Simulation summary

* Al5Y (P4/mmm): GGA-PBEsol V/N 19 Å³/atom
* HgPb2ZnTe4 (C2/m): PET-OMat-S (machine-learned potential) V/N 31 Å³/atom
* C₂NTi₃ (Immm): HSE V/N 10 Å³/atom
* Al₅Ti₂ (C2/m): HSE V/N 16 Å³/atom
* TiTaCo2Si2 (Amm2), -3.6% biaxial strain in the (010) plane: rev-vdW-DF2 V/N 13 Å³/atom
* CrRu₃ (Pm3̄m): GGA-PBEsol V/N 13 Å³/atom
* InSn (P4/mmm): SevenNet-0 (machine-learned potential) V/N 28 Å³/atom
* GaIn₃N₅Sc (R3m): r²SCAN V/N 15 Å³/atom
* ordered Mg₀.₄Cd₀.₆O (I4/mmm): GGA-PBEsol V/N 12 Å³/atom
* CaF2 (Pnma): HSE V/N 13 Å³/atom; vs measured: CaF2 (Fm-3m): volume 13.50 Å³/atom (100 K, diffraction)
* PtSiTi (F4̄3m), +1% (001) biaxial strain: GGA-PBEsol V/N 17 Å³/atom
* CaGe (Cmcm), +1.5% (001) biaxial strain: r²SCAN V/N 25 Å³/atom
* Al₄Ta₂Ti (I4/mmm): r²SCAN+SOC V/N 17 Å³/atom
* AsLaO₄ (I4₁/amd): HISS V/N 15 Å³/atom
* C₂HfMo₃N₂ (P3m1): GGA-PBEsol V/N 11 Å³/atom
* ZrCuGa2 (P4/mmm), at 1.5 GPa: HSE V/N 16 Å³/atom
* CuGa₂SnSr (Imm2): LDA V/N 20 Å³/atom
* Al₃Cu₄Mo (P4/mmm): SevenNet-0 (machine-learned potential) V/N 13 Å³/atom
* Ni₅Ta (F4̄3m): HSEsol V/N 11 Å³/atom
* BaMg2SeS2 (Immm): GGA-PBEsol V/N 24 Å³/atom
* ordered Ge₀.₃₇₅Si₀.₆₂₅ (P4̄m2): GGA-PBEsol V/N 21 Å³/atom
* HfNbFe (Imma): HISS V/N 16 Å³/atom
* Bi₂Mg₄O (I4/mmm): HSE V/N 20 Å³/atom
* ordered Cs₂S₀.₅Se₀.₅ (R3̄m): GGA-PBEsol V/N 45 Å³/atom